First-principles data

Formula; Symmetry; Method; Remark; Result; observed
Ni2Cu3CoRh2; Fmm2; PET-OMat-S (machine-learned potential); -; "modulus of rigidity (Hill average) 61.90 GPa; Young's modulus E in the Hill approximation 165.2 GPa; largest normal-mode wavenumber at the simulation cell's Brillouin-zone center 280.1 cm⁻¹; RhCo2Ni–RhCu2Ni mixing energy (Pmm2 endmembers as reference) 37.40 meV/atom"; -
SnNi2Nb8Si; P422; SevenNet-0 (machine-learned potential); -; "modulus of rigidity (Hill average) 35.55 GPa; Young's modulus E in the Hill approximation 100.5 GPa; largest normal-mode wavenumber at the simulation cell's Brillouin-zone center 341.5 cm⁻¹; Nb4NiSi–Nb4NiSn mixing energy (P4/mcc endmembers as reference) 16.78 meV/atom; Poisson's ratio (Hill) 0.414; longitudinal wave speed cL in a polycrystal 5.441 km s⁻¹"; -
InAl3O6; R3; SevenNet-l3i5 (machine-learned potential); -; "modulus of rigidity (Hill average) 105.5 GPa; Young's modulus E in the Hill approximation 269.5 GPa; largest normal-mode wavenumber at the simulation cell's Brillouin-zone center 693.6 cm⁻¹; In2O3–Al2O3 mixing energy (R-3c endmembers as reference) 58.98 meV/atom; Poisson's ratio (Hill) 0.277; longitudinal wave speed cL in a polycrystal 8.292 km s⁻¹"; -
W2S3Te; Pmn21; PBE+D3(BJ); -; "modulus of rigidity (Hill average) 45.70 GPa; Young's modulus E in the Hill approximation 109.2 GPa; Poisson's ratio (Hill) 0.195; hole conductivity effective mass (directional harmonic mean) 0.826 m₀"; -
Co3Ti3Si2Ge; P-6; PET-OMat-S (machine-learned potential); -; "modulus of rigidity (Hill average) 87.92 GPa; Young's modulus E in the Hill approximation 225.6 GPa; largest normal-mode wavenumber at the simulation cell's Brillouin-zone center 408.2 cm⁻¹; Poisson's ratio (Hill) 0.283; longitudinal wave speed cL in a polycrystal 6.806 km s⁻¹; isotropic aggregate VS 3.744 km s⁻¹"; -
Co4NiCu; Cm; EAM (force field); -; "modulus of rigidity (Hill average) 66.99 GPa; Young's modulus E in the Hill approximation 177.9 GPa; largest normal-mode wavenumber at the simulation cell's Brillouin-zone center 311.5 cm⁻¹; Co5Cu–Ni5Cu mixing energy (Cm endmembers as reference) 0.432 meV/atom; Poisson's ratio (Hill) 0.328; longitudinal wave speed cL in a polycrystal 5.441 km s⁻¹"; -
CoMnCs4S4; I222; MACE-MPA-0 (machine-learned potential); -; "modulus of rigidity (Hill average) 7.12 GPa; Young's modulus E in the Hill approximation 18.87 GPa; largest normal-mode wavenumber at the simulation cell's Brillouin-zone center 288.2 cm⁻¹; Cs2MnS2–Cs2CoS2 mixing energy (Ibam endmembers as reference) -11.46 meV/atom; Poisson's ratio (Hill) 0.325; longitudinal wave speed cL in a polycrystal 2.663 km s⁻¹"; -
PtCu; P4/mmm; revPBE; -; "modulus of rigidity (Hill average) 55.91 GPa; Young's modulus E in the Hill approximation 151.8 GPa; Poisson's ratio (Hill) 0.358; longitudinal wave speed cL in a polycrystal 4.078 km s⁻¹; isotropic aggregate VS 1.919 km s⁻¹; elastic Debye temperature θD 265.9 K"; PtCu (R-3m): Debye temperature = 314 K (from the low-temperature heat capacity, on a sample with 50.44 at.% Pt)
Ni3Pd2; Immm; MEAM (force field); -; "modulus of rigidity (Hill average) 62.25 GPa; Young's modulus E in the Hill approximation 168.0 GPa"; -
WMoS2Te2; Cm; PET-OMAD-S+D3(BJ) (machine-learned potential); -; "modulus of rigidity (Hill average) 38.74 GPa; Young's modulus E in the Hill approximation 97.35 GPa; Poisson's ratio (Hill) 0.256"; -
AlPb3; Pm-3m; DFT (PBEsol); -; "modulus of rigidity (Hill average) 9.05 GPa; Young's modulus E in the Hill approximation 25.53 GPa; largest normal-mode wavenumber at the simulation cell's Brillouin-zone center 102.6 cm⁻¹; direction-averaged Drude plasma frequency 8.598 eV; directionally averaged resistivity–mean free path product 8.407 10⁻¹⁶ Ω m²; Poisson's ratio (Hill) 0.411"; -
Ti2ZrHf3C3N3; P31m; PET-OMAD-S (machine-learned potential); -; "modulus of rigidity (Hill average) 136.2 GPa; Young's modulus E in the Hill approximation 340.7 GPa; largest normal-mode wavenumber at the simulation cell's Brillouin-zone center 723.5 cm⁻¹; HfZrCN–HfTiCN mixing energy (P3m1 endmembers as reference) 12.75 meV/atom"; -
MoW2Nb; Imm2; PET-OMAD-S (machine-learned potential); -; "modulus of rigidity (Hill average) 92.42 GPa; Young's modulus E in the Hill approximation 246.8 GPa; Poisson's ratio (Hill) 0.335; longitudinal wave speed cL in a polycrystal 5.083 km s⁻¹; isotropic aggregate VS 2.531 km s⁻¹; elastic Debye temperature θD 335.4 K"; -
NiPdCo; P3m1; EAM (force field); -; "modulus of rigidity (Hill average) 55.82 GPa; Young's modulus E in the Hill approximation 150.1 GPa; elastic modulus C11 254.7 GPa; elastic modulus C12 122.7 GPa; elastic modulus C13 104.6 GPa; elastic modulus C33 268.9 GPa"; -
Zn2Cd2SeS3; Fmm2; Stillinger-Weber (force field); -; "modulus of rigidity (Hill average) 35.24 GPa; Young's modulus E in the Hill approximation 90.35 GPa; largest normal-mode wavenumber at the simulation cell's Brillouin-zone center 436.3 cm⁻¹; CdZnS2–CdZnSe2 mixing energy (P-4m2 endmembers as reference) 6.557 meV/atom"; -
Bi4Sb2Te9; Cm; PET-MAD-S 1.6+D3(BJ) (machine-learned potential); -; "modulus of rigidity (Hill average) 15.77 GPa; Young's modulus E in the Hill approximation 39.88 GPa"; -
zinc-blende SiGe; -; DFT (PBEsol); -; "modulus of rigidity (Hill average) 57.68 GPa; Young's modulus E in the Hill approximation 140.0 GPa; elastic modulus C11 138.8 GPa; elastic modulus C12 52.71 GPa; elastic modulus C44 70.16 GPa; Poisson's ratio (Hill) 0.213"; -
Cu3Au-type Cu3Pt; -; PET-OMat-S (machine-learned potential); -; "modulus of rigidity (Hill average) 62.56 GPa; Young's modulus E in the Hill approximation 167.6 GPa; elastic modulus C11 220.2 GPa; elastic modulus C12 150.9 GPa; elastic modulus C44 92.93 GPa"; -
InScN2; R-3m; MACE-MPA-0+D3(BJ) (machine-learned potential); -; "modulus of rigidity (Hill average) 109.7 GPa; Young's modulus E in the Hill approximation 273.4 GPa; elastic modulus C11 358.8 GPa; elastic modulus C12 113.4 GPa; elastic modulus C13 88.75 GPa; elastic modulus C33 321.9 GPa"; -
ZnHgSeTe; P3m1; Stillinger-Weber (force field); -; "modulus of rigidity (Hill average) 20.72 GPa; Young's modulus E in the Hill approximation 55.03 GPa; elastic modulus C11 78.53 GPa; elastic modulus C12 39.65 GPa; elastic modulus C13 38.25 GPa; elastic modulus C33 91.97 GPa"; -
AlSc2N3; I4/mmm; DFT (PBE); -; "modulus of rigidity (Hill average) 155.2 GPa; Young's modulus E in the Hill approximation 370.9 GPa; elastic modulus C11 420.2 GPa; elastic modulus C12 52.35 GPa; elastic modulus C13 126.8 GPa; elastic modulus C33 370.9 GPa"; -
Sn2ZrGeO8; Pm; rigid-ion Morse (force field); -; "modulus of rigidity (Hill average) 122.0 GPa; Young's modulus E in the Hill approximation 313.1 GPa; largest normal-mode wavenumber at the simulation cell's Brillouin-zone center 916.3 cm⁻¹; Sn3GeO8–Zr3GeO8 mixing energy (P2/m endmembers as reference) 0.762 meV/atom"; -
Hg5S2Se2Te; Imm2; DFT (PBEsol); doubtful; "modulus of rigidity (Hill average) 13.00 GPa; Young's modulus E in the Hill approximation 36.01 GPa; Poisson's ratio (Hill) 0.385; longitudinal wave speed cL in a polycrystal 2.976 km s⁻¹; isotropic aggregate VS 1.287 km s⁻¹; elastic Debye temperature θD 141.5 K"; -
In2TeSe; P3m1; SevenNet-0+D3(BJ) (machine-learned potential); -; "modulus of rigidity (Hill average) 7.52 GPa; Young's modulus E in the Hill approximation 20.74 GPa; elastic modulus C11 52.35 GPa; elastic modulus C12 24.48 GPa; elastic modulus C13 15.40 GPa; elastic modulus C33 45.41 GPa"; -
Zn2Cd5Mg3S6Se4; P1; PET-OMat-S (machine-learned potential); -; "modulus of rigidity (Hill average) 19.24 GPa; Young's modulus E in the Hill approximation 51.29 GPa; largest normal-mode wavenumber at the simulation cell's Brillouin-zone center 330.0 cm⁻¹; Cd4ZnS3Se2–Mg4ZnS3Se2 mixing energy (Imm2 endmembers as reference) -1.956 meV/atom; Poisson's ratio (Hill) 0.333; longitudinal wave speed cL in a polycrystal 4.288 km s⁻¹"; -
PdBeF6; R-3; SevenNet-0 (machine-learned potential); -; "modulus of rigidity (Hill average) 29.82 GPa; Young's modulus E in the Hill approximation 74.91 GPa; elastic modulus C11 84.57 GPa; elastic modulus C12 10.30 GPa; elastic modulus C13 43.72 GPa; elastic modulus C33 130.8 GPa"; -
Al2FeF9; P-3m1; SevenNet-0 (machine-learned potential); -; "modulus of rigidity (Hill average) 57.11 GPa; Young's modulus E in the Hill approximation 144.2 GPa; elastic modulus C11 171.4 GPa; elastic modulus C12 53.39 GPa; elastic modulus C13 76.52 GPa; elastic modulus C33 154.0 GPa"; -
Ta2AgLiTe6; C2/m; PET-OMAD-S (machine-learned potential); -; "modulus of rigidity (Hill average) 25.22 GPa; Young's modulus E in the Hill approximation 65.28 GPa"; -
Ta2Nb4C3; C2/m; PET-OMAD-S (machine-learned potential); -; "modulus of rigidity (Hill average) 81.33 GPa; Young's modulus E in the Hill approximation 215.1 GPa"; -
Al2Ga3As2P3; Cm; GFN1-xTB (tight binding); -; "modulus of rigidity (Hill average) 34.69 GPa; Young's modulus E in the Hill approximation 88.33 GPa; largest normal-mode wavenumber at the simulation cell's Brillouin-zone center 392.7 cm⁻¹; Ga3Al2P5–Ga3Al2As5 mixing energy (Cm endmembers as reference) -20.92 meV/atom"; -
InSc5N6; Cmmm; PET-MAD-S 1.6 (machine-learned potential); -; "modulus of rigidity (Hill average) 148.5 GPa; Young's modulus E in the Hill approximation 353.8 GPa; Poisson's ratio (Hill) 0.191; longitudinal wave speed cL in a polycrystal 8.740 km s⁻¹; isotropic aggregate VS 5.401 km s⁻¹; elastic Debye temperature θD 785.4 K"; -
NbTaY2O8; P1; MACE-MPA-0 (machine-learned potential); -; "modulus of rigidity (Hill average) 70.84 GPa; Young's modulus E in the Hill approximation 182.8 GPa; largest normal-mode wavenumber at the simulation cell's Brillouin-zone center 742.9 cm⁻¹; YNbO4–YTaO4 mixing energy (P21 endmembers as reference) -0.131 meV/atom; Poisson's ratio (Hill) 0.290; longitudinal wave speed cL in a polycrystal 6.085 km s⁻¹"; -